First-principles data

formula; space group; case; measured; theory; remark; result
LuTaRu2Ge2; P-62m; -; -; DFT-PBE; -; "theoretical density 11.71 g/cm^3; energy above the convex hull of competing phases -37 meV per atom; cohesive energy 6.11 eV per atom; electronic DOS g(EF) 0.32 per eV per atom"
Ca1 Na1 P1; F-43m, #216; -; -; r2SCANh; -; E_f -1.00 eV per atom
Cu1 Li1 Mn2 O6; R3, #146; -; -; DFT-r2SCAN; -; atomic volume 9.1 Å3/atom
Co1 F6 Fe1; P-1, #2; -; -; r2SCAN+U; -; "theoretical density 3.75 g/cm^3; energy above the convex hull of competing phases 5 meV per atom"
Cr3 In1 O8 Zn2; C2, #5; -; -; DFT-r2SCAN; -; E_f -2.12 eV per atom
Pd2CdZn; I4/mmm; no spin; -; DFT-r2SCAN; -; compression modulus 141 GPa
C3 Fe1 N3 Rb1; R3m, #160; -; -; DFT-r2SCAN; -; magnetization M 0.00 μ_B/atom
Au8 Y1; P-31m, #162; -; -; DFT-r2SCAN; -; atomic volume 18.5 Å3/atom
Al3 O2; R-3m, #166; spin polarisation off; -; DFT-r2SCAN; -; calculated band gap Eg 0.00 eV
H2 Ni1 O4 Sn1; P2_1, #4; -; -; DFT-HSE06; -; calculated band gap Eg 3.36 eV
CoRh2Se4; C2/m; -; -; r2SCAN+rVV10; -; atomic volume 18.3 Å3/atom
As1 K1 Pt1; P2_1/c, #14; -; -; DFT-r2SCAN; -; magnetization M 0.00 μ_B/atom
Co1 F6 Pd1 Rb2; C2/m, #12; -; -; r2SCAN+U; -; magnetization M 0.20 μ_B/atom
Ga1 K1 Mo2 O8; P-3m1, #164; -; -; DFT-r2SCAN; -; E_f -2.17 eV per atom
Li2 P2 Zr1; P-3m1, #164; -; -; rev-vdW-DF2; -; atomic volume 16.8 Å3/atom
Ag1 Mn3 O6; P2/m, #10; -; -; r2SCAN+U; -; magnetization M 1.00 μ_B/atom
F6 Fe1 Mo1 Rb1; I-4m2, #119; -; -; r2SCAN+U; -; "maximum local magnetic moment 3.46 Bohr magnetons; saturation magnetisation μ_0M_s 0.00 T"
Cl1 Ho1 O1; R-3m, #166; -; -; r2SCAN+rVV10; 4f moments left out; magnetization M 0.00 μ_B/atom
Cl6 Cs2 Pd1; I4/mmm, #139; -; -; r2SCAN+rVV10; -; atomic volume 28.1 Å3/atom
Co1 O2 Rb1; P2_1/c, #14; -; -; r2SCAN+U; -; "maximum local magnetic moment 2.70 Bohr magnetons; saturation magnetisation μ_0M_s 0.00 T; energy advantage of parallel spin alignment over the best alternative arrangement -179 meV per magnetic atom"
Cl6 Mg1 Mn2; P4_2/mnm, #136; -; -; r2SCAN+U; -; atomic volume 22.6 Å3/atom
LiInP2Se6; C2; -; -; vdW-DF-cx; -; "theoretical density 4.56 g/cm^3; energy above the convex hull of competing phases -58 meV per atom"
C4 La1 Li1; P4/mmm, #123; -; -; DFT-r2SCAN; -; "theoretical density 3.14 g/cm^3; cohesive energy 5.72 eV per atom"
F4 K1 Sb1; P-42_1m, #113; -; F4 K1 Sb1 (Pmmn): volume = 17.79 Å³/atom (diffraction); r2SCAN+rVV10; -; atomic volume 18.0 Å3/atom